Calculated properties

Within DFT-PBE, an atomically thin sheet of SnI₂ (tin(II) iodide) is found to have a mean 2D Young's modulus of 14.67 N/m.
Within DFT-PBEsol, infinite-layer CaCuO₂ is found to have a lattice parameter along the a axis of 3.824 angstrom, a unit cell dimension c of 3.153 angstrom, a calculated density of 4.883 g/cm^3 and an avg. NN distance rNN of 2.054 angstrom. In the lab, it shows a = 3.853, c = 3.177 Å (powder).
ordered Sn₀.₁₂₅Si₀.₃₇₅Ge₀.₅ (No. 38) ((001) biaxial strain, ε = -2%) was studied in DFT-PBE, where its volume equals 23.2 A^3/atom.
Within SevenNet-l3i5 (machine-learned potential), ScCuTe₂ (No. 156) is found to have a formation energy of -0.78 eV/atom.
Within DFT-PBEsol, Ba₂Fe₄P₃Br₃ (No. 38) (uniaxial strain ∥ [100]: +1.5%) is found to have a net spin moment of 0.88 μ_B/atom.
SrHF (strontium hydride fluoride) (No. 216) (keeping the BaHF lattice) was studied in hybrid DFT (HSE06), where its computed min. direct gap equals 5.796 eV.
Within SevenNet-0 (machine-learned potential), In2GaAlO6 (R3) is found to have a lowest zone-center optical phonon frequency (negative if imaginary) of 126.6 cm^-1.
An atomically thin sheet of ordered MoSe₀.₅S₁.₅ (both in-plane lattice constants changed by -0.8%) was studied in HSE03, where its computed min. direct gap equals 2.215 eV.
SrCaTi₂O₆ (No. 123) (keeping the BaCaTi₂O₆ lattice) was studied in DFT (r2SCAN), where its avg. NN distance rNN equals 2.118 angstrom and its average distance from the Sr site to its 12 nearest neighbors equals 2.798 angstrom.
Within DFT-PBEsol, ordered Sn₀.₂₅Si₀.₇₅C (No. 215) (+1.6% strain along [111], no Poisson relaxation) is found to have a computed min. direct gap of 1.736 eV.
AgGaSeTe (Cc) (+2.4% biaxial strain in the (001) plane) was studied in PW91, where its computed Eg equals 0.23 eV.
Co3Pd2Ni3 (Pm) (+2% biaxial strain in the (001) plane) was studied in EAM (force field), where its ΔE vs. the undeformed cell equals 8.375 meV per atom and its direction-averaged in-plane stress σip (positive for tension) equals 5.221 GPa.
Within DFT-PBEsol, HfVSi2 (R-3m) is found to have a volume of 15.2 A^3/atom.
Within DFT-PBEsol, ordered Mg₀.₃₇₅Zn₀.₆₂₅O (No. 8) (-1.5% strain along [100], no Poisson relaxation) is found to have a direction-averaged hole mass mh (harmonic mean) of 0.699 m0, a ΔE vs. the undeformed cell of 1.735 meV per atom and an axial stress under uniaxial loading (tensile positive) of -2.783 GPa.
Au₄Cu₅Sn₃ (No. 156) was studied in DFT (r2SCAN), where its density of states within about 0.4 eV of the Fermi energy equals 0.240 states/eV per atom.
Ti₈C₅ (No. 166) was studied in r2SCAN+D3(BJ)-ATM, where its volume equals 12.2 A^3/atom.